Calculated properties

cubic Laves phase Pd$_{2}$Sr [#227]
functional: PBEsol
volume: 19.6 Å³ per atom
experimental value: volume 19.97 Å³/atom (diffraction)

CrTiSi3C5 [P3m1], +1% biaxial strain in the (0001) plane
functional: r²SCAN+rVV10
volume: 11.2 Å³ per atom

Fe$_{3}$Ti$_{2}$Y [#123]
functional: PBEsol
volume: 14.0 Å³ per atom

Y2ZnGeO6 [R-3]
functional: PBEsol
volume: 11.1 Å³ per atom